Simulation summary

In experiments on CaGe (Cmcm), a = 4.57, b = 10.832, c = 3.998 Å (single crystal, 200 K, single-crystal X-ray diffraction, on the paper's own axes). According to PBEsol, CaGe in Cmcm has a crystal density of 3.897 g/cm^3, a mean nearest-neighbour distance of 2.823 Å, an a of 4.492 Å, a b of 10.75 Å, a cell parameter along the c axis of 3.980 Å and an average nearest-neighbor distance at the 15-coordinate Ca site of 3.486 Å. According to PBE+D3, CdZnSe2 in P-4m2 (-1% uniaxial strain along [001]) has a strain energy of 0.266 meV per atom and a σ (uniaxial, tension positive) of -0.332 GPa. According to SCAN, MgZnO2 in P-4m2 (+1% biaxial strain in the (100) plane) has a hole effective mass (harmonic mean over directions) of 0.903 m_0, a strain energy of 1.715 meV per atom and an average in-plane normal stress (+ tensile, − compressive) of 2.529 GPa. As measured, Sn (Fd-3m) has a volume of 34.19 Å³/atom (diffraction). At the PET-OMat-S (machine-learned potential) level, diamond cubic tin shows a V/N of 36.8 A^3/atom. When Nb2AlC (P63/mmc) is measured, the resistivity is 29 μΩ cm (300 K) and the resistivity is 29.4 μΩ cm (ceramic). At the r²SCAN level, 211 MAX phase Nb2AlC shows a phonon contribution to the basal-plane electrical resistivity at 300 K of 11.82 μΩ-cm, a 300 K lattice-scattering resistivity along c of 60.07 μΩ-cm, an electron-phonon coupling strength λ of 0.345 and a conduction-electron mean free path at 300 K of 9.012 nm. When MgO (Fm-3m) at ambient pressure is measured, the band gap is 7.8 eV. According to PBEsol, MgO (magnesium oxide) (at 1.5 GPa) has a calculated bandgap energy of 4.72 eV. In the lab, unstrained KTaO3 (perovskite, Pm-3m) shows an electron mass of 0.8 m_e (density-of-states, Seebeck coefficient). At the PBE level, cubic KTO (-2.4% biaxial strain in the (001) plane) shows an electron effective mass of 0.39 m_0. In experiments on unstrained GeTe (R3m), the shear modulus is 23.4 GPa (ultrasonic pulse-echo time of flight) and the Young's modulus is 50.9 GPa (resonant ultrasound spectroscopy at room temperature). At the PBEsol level, α-germanium telluride (-2% biaxial strain in the (0001) plane) shows a Voigt–Reuss–Hill shear modulus of 34.34 GPa, a Young's modulus (Voigt–Reuss–Hill average) of 82.34 GPa, a single-crystal elastic constant C11 of 107.0 GPa, a single-crystal elastic constant C12 of 19.36 GPa, a single-crystal elastic constant C13 of 28.84 GPa and a single-crystal elastic constant C33 of 55.95 GPa. At the PBE+D3(BJ) level, wurtzite AlN in P63mc (+0.5% biaxial strain in the (10-10) plane) shows an electron effective mass of 0.31 m_0. According to PBEsol, Ti2RuAl in P4/mmm has a direction-averaged ρλ of 11.11 10⁻¹⁶ Ω m², a basal-plane ρλ of 9.719 10⁻¹⁶ Ω m², a ρ_0λ along c of 15.56 10⁻¹⁶ Ω m², a Poisson's ratio ν_H in the Hill approximation of 0.350, a longitudinal sound velocity v_l (polycrystalline) of 6.101 km/s and a v_t (polycrystal) of 2.934 km/s. As measured, unstrained ZnSe (zinc blende, F-43m) has a highest zone-centre phonon of 205 cm⁻¹ (powder, 300 K, Raman scattering). At the Stillinger-Weber (force field) level, zinc-blende ZnSe in F-43m (-2% biaxial strain in the (111) plane) (remark: without LO-TO splitting) shows an ω_max(Γ) of 346 1/cm. At the PET-MAD-S 1.6 (machine-learned potential) level, RuIrAgCu in P3m1 shows a single-crystal elastic constant C44 of 52.46 GPa, a Poisson's ratio ν_H in the Hill approximation of 0.296, a longitudinal sound velocity v_l (polycrystalline) of 4.705 km/s, a v_t (polycrystal) of 2.533 km/s and a Θ_D (elastic) of 347.3 K. According to MACE-MPA-0 (machine-learned potential), Ba2N (dibarium nitride) in R-3m (+2.4% biaxial strain in the (0001) plane) has a strain energy of 8.116 meV per atom and an average in-plane normal stress (+ tensile, − compressive) of 1.464 GPa. According to HSE06, B2NAs in P-4m2 (+1% biaxial strain in the (001) plane) has a calculated bandgap energy of 0.81 eV. At the PBEsol level, ScInN2 in P3m1 shows an electron effective mass of 0.20 m_0. According to B3LYP, In3NP2 in P3m1 has a calculated minimum direct band gap of 0.433 eV. According to PBEsol+D3(BJ), SnGe3O8 in Immm (remark: doubtful: it includes the strain energy of another functional's geometry) has an energy of mixing ΔE_mix (reference states: SnO2 and GeO2, both in space group P42/mnm) of 37.98 meV per atom. According to PBEsol, fluorite-type lutetium dihydride (at 8 GPa) has an electron-phonon coupling strength λ of 0.257 and a conduction-electron mean free path at 300 K of 12.71 nm. According to r²SCAN, Ti2HfCN2 in P3m1 has a phonon contribution to the basal-plane electrical resistivity at 300 K of 25.65 μΩ-cm, a 300 K lattice-scattering resistivity along c of 25.92 μΩ-cm, an electron-phonon coupling strength λ of 0.728 and a conduction-electron mean free path at 300 K of 3.987 nm. At the optB86b-vdW level, Ti2NbCN2 in I4mm (on the lattice of Zr2NbCN2) shows a density of states N(E) averaged over approximately E_F ± 0.2 eV of 0.423 states/eV per atom. At the PET-OMAD-S (machine-learned potential) level, AlCu in R-3m shows a single-crystal elastic constant C44 of 45.45 GPa, a Poisson's ratio ν_H in the Hill approximation of 0.300, a longitudinal sound velocity v_l (polycrystalline) of 5.843 km/s, a v_t (polycrystal) of 3.124 km/s and a Θ_D (elastic) of 439.0 K. According to PBEsol, L12 ScAl3 in Pm-3m has a density of states N(E) averaged over approximately E_F ± 0.2 eV of 0.317 states/eV per atom, a mean carrier speed at the Fermi energy of 7.364 10⁵ m/s, a polarization-averaged intraband plasma energy of 5.753 eV and a direction-averaged ρλ of 13.13 10⁻¹⁶ Ω m². According to LDA, Pt2CuAl in P4/mmm (remark: doubtful) has a mean carrier speed at the Fermi energy of 5.919 10⁵ m/s. Measurements on NbO (Pm-3m) find a = 4.211 Å (X-ray diffraction) and a density of 7.26 g/cm³ (293 K). At the r²SCAN level, NbO (niobium monoxide) in Pm-3m shows an a of 4.217 Å, a crystal density of 7.233 g/cm^3 and a mean nearest-neighbour distance of 2.109 Å.